Simulation summary

According to HISS+SOC, Li2SeI6 [R-3] has a calculated band gap of 2.40 eV.
When MgMoO4 (C2/m) is measured, the optical gap is 4.97 eV (the energy at which the edge's Urbach tails converge, from 100 to 500 K, by optical absorption, on a single crystal). At the rVV10 level, MgMoO4 [C2/c] shows a calculated band gap of 2.75 eV.
At the HISS level, the (10-11) facet of rhombohedral CoCu [R-3m] (4.3 Å slab) shows a calculated band gap of 0.00 eV.
According to PBEsol+DMFT, the (010) facet of monoclinic Ta<sub>2</sub>VO<sub>6</sub> [C2/m] (5.6 Å slab) has a calculated band gap of 2.18 eV.
At the HSE06 level, monoclinic CsMgKTe<sub>2</sub> [C2/m] shows a calculated band gap of 2.34 eV.
According to BLYP, the (001) facet of monoclinic Ti<sub>3</sub>Rh<sub>2</sub>Pt<sub>2</sub> [C2/m] (18.8 Å slab) has a calculated band gap of 0.00 eV.
According to vdW-DF, tetragonal Hf<sub>2</sub>PdCu<sub>2</sub> [P4/mbm] has a calculated band gap of 0.00 eV.
According to HSE06, the (100) facet of orthorhombic BeHgS<sub>2</sub> [Pna2<sub>1</sub>] (12.8 Å slab) has a calculated band gap of 2.72 eV.
At the HSEsol+SOC level, the (110) facet of monoclinic Y<sub>4</sub>N<sub>2</sub>STe<sub>2</sub> [C2/m] (11.1 Å slab) shows a calculated band gap of 2.20 eV.
At the HSE06 level, tetragonal Pd<sub>2</sub>ZnIn<sub>2</sub> [P4/mbm] shows a calculated band gap of 0.00 eV.
At the HSE06 level, the (100) facet of tetragonal CsRbBr<sub>2</sub>F<sub>2</sub> [I4mm] (8.3 Å slab) shows a calculated band gap of 3.07 eV.
According to PBEsol, the (10-10) facet of trigonal CuPd<sub>6</sub>AuSn<sub>4</sub> [P-3m1] (3.9 Å slab) has a calculated band gap of 0.00 eV.
According to PBEsol, the (100) facet of orthorhombic Au<sub>3</sub>SbBi<sub>2</sub> [Cmcm] (6.8 Å slab) has a calculated band gap of 0.00 eV.
According to HISS, a sheet of GaGeSe [R-3m] (2 layers) has a calculated band gap of 1.58 eV.
According to r2SCAN, the (010) facet of monoclinic ZrTaW<sub>2</sub>C<sub>4</sub> [P2<sub>1</sub>/m] (6.2 Å slab) has a calculated band gap of 0.00 eV.
According to HSE06, monoclinic Fr<sub>2</sub>Na<sub>3</sub>Br<sub>5</sub> [C2/m] has a calculated band gap of 4.87 eV.